Computed values

BiSbSe2Te (R3m) | HSE06 hybrid DFT | calculated smallest direct gap: 0.462 eV; vs lab value: BiSbSe2Te (tetradymite solid solution, R-3m): band gap 0.3 eV (77 K, scanning tunneling spectroscopy)